Calculated properties

Formula & Space group & System & expt. & Functional & Remark & Result \\
\hline
SnSi$_3$O$_8$ & P3$_2$21 & (10-10) face & - & r²SCAN & may be polar & surface energy γ 1.51 J/m² \\
Sc5As2Se4 & C2/m & (131) surface & - & r2SCAN+rVV10 & - & surface energy γ 0.77 J/m² \\
MgIn2S4 & Fd-3m & - & - & a photodiode's simulation (drift-diffusion, with HSE06's gap and AMSET on r2SCAN's bands) & - & photodiode f$_{3dB}$ 1.13 GHz; bandwidth-efficiency product 0.95 GHz; photodiode saturation current density 237.7 A/cm²; QE at 355 nm 84 % \\
InSiSe$_3$ & P-31m & temperature: 300, mass of: Se, mass: 127.6 & - & Boltzmann equation in r2SCAN+rVV10, with Se's mass set to 127.6 & - & relative coherence contribution to the lattice thermal conductivity at 300 K (BTE, r2SCAN, one element's mass changed) 3.77 %; r2SCAN BTE 4ph share of heat-carrying phonon scattering at T = 300 K with mass substitution on one element 5.8 %; phonon mean free path at 50% cumulative lattice thermal conductivity at 300 K (BTE, r2SCAN, one element's mass changed) 50.2 nm; κ$_L$ along a at 300 K (BTE, r2SCAN, one element's mass modified) 4.47 W/m-K; κ$_l$,b (300 K, BTE, r2SCAN, mass substitution on one element) 4.47 W/m-K; r²SCAN Boltzmann transport lattice thermal conductivity κ$_{lat}$ along c at 300 K with an artificial mass for one element 1.29 W/m-K \\
tin diselenide & Fdd2 & - & SnSe2 (P-3m1): volume 25.64 Å³/atom (diffraction) & HSE06+D3 & - & cell volume per atom 32.3 Å3/atom \\
Hf2NiGa3 & R-3m & (02-21) surface, no spin & - & PBEsol & - & work function Φ 4.16 eV \\
Y$_3$InO$_6$ (yttrium indium oxide) & Cmc2$_1$ & (110) face & - & r²SCAN & - & ionisation energy 5.63 eV \\
Y2O2Te & C2/c & temperature: 300 & - & HSE06 & - & largest eigenvalue of the κ$_l$ tensor at 300 K (HSE06 + BTE) 6.79 W/m-K; directionally averaged lattice thermal conductivity κ$_L$ of the isotopically pure crystal at 300 K from the HSE06 phonon BTE 5.18 W/m-K; relative contribution of four-phonon processes to the scattering of heat-carrying modes at 300 K, from the Boltzmann transport equation with HSE06 7.3 %; phonon MFP at 50% of cumulative κ$_L$ at 300 K from the HSE06 Boltzmann transport equation 8.6 nm; aa component of the lattice thermal conductivity tensor at 300 K (phonon Boltzmann equation, DFT-HSE06) 2.84 W/m-K; lattice contribution to the thermal conductivity along b at 300 K (Boltzmann transport, HSE06 hybrid functional) 6.79 W/m-K \\
KBiO2 & C2/c & - & - & HSE06 & - & total magnetic moment per atom 0.00 Bohr magnetons per atom \\
Y4Ga4O11 & P1 & - & - & strained cells' stresses (r2SCAN) & - & AMSET input longitudinal modulus 227 GPa \\
intermetallic La$_4$Rh$_3$Au & Pmm2 & - & - & r²SCAN & - & heat of formation -0.80 eV atom⁻¹ \\
intermetallic NdTh & R-3m & - & - & r²SCAN & - & ρ$_{ph}$(300 K) along the most conductive axis 47.26 μΩ-cm \\